CsRb₂Ir₃Te₆ (Cm) was studied in r2SCAN (remark: doubtful), where its hole conductivity effective mass (directional harmonic mean) equals 1.185 mₑ.
Within PBEsol, Cd₂HgZnTe₄ (P3m1) is found to have a formation energy of -0.31 eV/atom.
SiGe9 (I-4m2) (+0.8% uniaxial strain along [110]) was studied in r2SCAN, where its average volume per atom equals 22.6 Å3/atom.
Na₂CaSnSTe₃ (Cm) (biaxially strained by +2% in the (100) plane) was studied in rSCAN, where its calculated min. direct gap equals 1.371 eV.
Within PET-OMat-S (machine-learned potential), TiNiCoAl (F-43m) (remark: without LO-TO splitting) is found to have an ω_max(Γ) of 324 1/cm.
Within PBEsol+DMFT, Ti₃CuRh₂ (P4/mmm) is found to have a calculated band-gap energy of 0.00 eV.
Within PBEsol+DMFT, WFe2Ni (P4/mmm) (at 7.5 GPa) is found to have a maximum long-time d-shell magnetic moment in the paramagnetic phase of 0.547 μB, a maximum instantaneous local moment of a d shell of 1.840 μB and a quasiparticle mass enhancement 1/Z of 1.742.
Within r²SCAN+D3(BJ)-ATM, CsRb2MgI5 (Immm) is found to have an average volume per atom of 45.9 Å3/atom.
SrCa3O4 (Pm-3m) was studied in HSE06, where its formation energy equals -2.90 eV/atom.
Within PET-OMat-S (machine-learned potential), La₃YO₆ (P3m1) is found to have an average volume per atom of 15.9 Å3/atom.
TaAlSi (Fdd2) was studied in HSE06, where its mean density of states in a window of roughly ±0.2 eV centred on E_F equals 0.242 states/eV per atom, its VRH shear modulus G equals 105.6 GPa, its isotropic Young's modulus in the Voigt–Reuss–Hill (VRH) scheme equals 263.1 GPa, its Poisson's ratio ν_H in the Hill approximation equals 0.245, its longitudinal sound velocity v_l (polycrystalline) equals 6.064 km/s and its transverse elastic wave velocity in the polycrystal equals 3.522 km/s.
Within HSE06, KSbTe₂ (P4mm) (remark: doubtful: two programs disagree under PBEsol) is found to have a lattice parameter c of 7.987 angstrom.
Within r2SCAN, ZrNbVN3 (P-3m1) is found to have a phonon contribution to the basal-plane electrical resistivity at 300 K of 42.56 micro-ohm cm, an e-ph resistivity at 300 K (I ∥ c) of 99.54 micro-ohm cm, an electron-phonon coupling constant λ of 0.385 and an electron mean free path λ (300 K) of 4.108 nm.
AgInSn (I4mm) was studied in HSE06 (remark: doubtful), where its mean density of states in a window of roughly ±0.2 eV centred on E_F equals 0.470 states/eV per atom and its average electron speed at the Fermi level equals 9.508 10⁵ m/s.
Within r2SCAN, Ga₇As₅Sb₂ (I4̄m2) is found to have a lowest zone-centre optic mode frequency (negative when imaginary) of 43.83 1/cm, a κ_l,avg (300 K) of 20.77 W m-1 K-1, an in-plane (⊥ c) lattice thermal conductivity at 300 K of 24.21 W m-1 K-1 and an average lattice thermal conductivity of the isotopically pure crystal at 300 K of 21.19 W m-1 K-1.
rhombohedral Bi (R3̄m) (biaxially strained by -1.6% in the (112̄0) plane) was studied in r2SCAN, where its average volume per atom equals 35.9 Å3/atom. Experiment gives unstrained Bi (R-3m) a volume of 35.39 Å³/atom (diffraction).
ZrTi₂AgN (P4/mmm) was studied in r²SCAN+D3(BJ)+SOC, where its formation energy equals -0.87 eV/atom.
Within HSE06, WPO₄ (Amm2) is found to have an average volume per atom of 15.5 Å3/atom.
Within r2SCAN, Ca2Au2PSb (P3m1) (at 4 GPa) is found to have a lowest zone-centre optic mode frequency (negative when imaginary) of 58.81 1/cm.
MgCdHg₂Se₄ (I4̄2m) was studied in HSE06, where its lowest zone-centre optic mode frequency (negative when imaginary) equals 26.38 1/cm.
CaAg₂Ge₂ (I4/mmm) (uniaxially strained by +1% along [110]) was studied in HSE06, where its mean density of states in a window of roughly ±0.2 eV centred on E_F equals 0.263 states/eV per atom, its elastic strain energy equals 0.266 meV per atom and its uniaxial stress (tension positive) equals 0.604 GPa.
Within HSE12s, MgPd₂Ag (P4/mmm) is found to have a calculated band-gap energy of 0.00 eV.
Within r²SCAN+rVV10, BeMn₃Se₄ (R3m) (remark: not the ground state) is found to have an average volume per atom of 23.3 Å3/atom.
Within HSE06, Zr₂Mg (I4/mmm) (at the lattice parameters of Zr₂Cd) (remark: without LO-TO splitting) is found to have an ω_max(Γ) of 248 1/cm.